monolayer InSe/Ni(111)
functional: r²SCAN+rVV10
unrelaxed work of adhesion: 1.03 J m⁻²
interlayer spacing at the contact: 2.23 Å
contact work function: 5.04 eV
vacuum level shift on adding the 2D layer: -0.512 eV

P-62m Pd₂Si(10-10)/P-42₁m BaSe₃(100) interface
functional: r²SCAN+rVV10 with HSE06 band edges
remark: this method failed a lab check: a barrier's change between two metals on one substrate
ΦBn: 1.15 eV
ΦBp: 0.710 eV

Ia-3d Y₃Al₅O₁₂(110) grown on Imma BaPbO₃(121), lattice match 2
functional: r²SCAN+rVV10 with HSE06 band edges
valence band discontinuity ΔEv (positive if higher in the film): -0.562 eV
conduction band discontinuity ΔEc (positive if higher in the film): 5.17 eV

Cmcm NiB(010) covered by Im-3m Na(100)
functional: r²SCAN+rVV10
work of interfacial separation: 1.23 J m⁻²
shortest distance across the interface: 2.59 Å
ΔΦ (film relative to the substrate): -2.54 eV

Pm-3m VTc(111) on Pnma BiF3(100)
functional: r²SCAN+rVV10
remark: this method failed a lab check: work of separation
work of interfacial separation: 2.43 J m⁻²

P2₁/m HfSe₃(001) covered by Imm2 Cu₂GeTe₃(010)
functional: r²SCAN+rVV10
remark: this method failed a lab check: work of separation
work of interfacial separation: 0.227 J m⁻²

Pm-3m ScPd₃(111) covered by I4/mcm Ta₂Si(112)
functional: r²SCAN+rVV10
work of interfacial separation: 3.88 J m⁻²
shortest distance across the interface: 2.47 Å
ΔΦ (film relative to the substrate): -0.420 eV

Fm-3m BaTe(100) covered by Fd-3m Lu₂Ti₂O₇(100)
functional: r²SCAN+rVV10
work of interfacial separation: 0.814 J m⁻²
shortest distance across the interface: 2.41 Å
interfacial dipole: 0.0767 eV

Cu(111)/Na₂O(111) stack
functional: r²SCAN+rVV10
remark: this method failed a lab check: a work of adhesion's change between two substrates
work of separation (WoS): 0.590 J m⁻²
metal–substrate work of adhesion Wa (not exceeding 2σ_metal): 0.588 J m⁻²
contact angle θ: 133 °

GaAs/AlAs on In0.375Al0.625As(001)
functional: HSE06 with spin–orbit coupling
conduction band discontinuity ΔEc (positive if higher in the second layer): 0.290 eV
valence band discontinuity ΔEv (positive if higher in the first layer): 0.592 eV
calculated band gap of the first layer: 0.856 eV
calculated band gap of the second layer: 1.74 eV
experimental value: the interface of GaAs with AlAs: conduction band offset = 0.29 eV (AlAs's edge is the higher, 300 K), valence band offset = 0.5 eV (GaAs's edge is the higher)

auricupride (Cu₃Au)
functional: r2SCAN
atomic volume: 13.0 Å³ per atom
experimental value: volume = 13.08 Å³/atom (diffraction)

interface of InP with In₀.₈₁₂₅Al₀.₁₈₇₅As₀.₃₇₅P₀.₆₂₅ (substrate: InP(001))
functional: HSE06 with spin–orbit coupling
conduction band discontinuity ΔEc (positive if higher in the second layer): 0.0779 eV
valence band discontinuity ΔEv (positive if higher in the first layer): -0.0967 eV
calculated band gap of the first layer: 1.38 eV
calculated band gap of the second layer: 1.37 eV

Fm-3m Ac(100) covered by P6₃/mmc Co(10-10)
functional: r²SCAN+rVV10
work of interfacial separation: 2.99 J m⁻²
shortest distance across the interface: 2.94 Å
ΔΦ (film relative to the substrate): 2.18 eV

P4₂/mnm RuIn₃(001) covered by Fm-3m ErSb(100)
functional: r²SCAN+rVV10
remark: this method failed a lab check: work of separation
work of interfacial separation: 0.987 J m⁻²

C2/c Nb2O5(100) on Pmc21 InGaN2(010) [wurtzite (10-10)]
functional: r²SCAN+rVV10 with HSE06 band edges
valence band discontinuity ΔEv (positive if higher in the film): -1.80 eV
conduction band discontinuity ΔEc (positive if higher in the film): 0.717 eV

Pnma Pt₃Ge₂(100)/Fm-3m CaF₂(111) interface
functional: r²SCAN+rVV10 with HSE06 band edges
remark: this method failed a lab check: a barrier's change between two metals on one substrate
ΦBn: 4.07 eV
ΦBp: 5.42 eV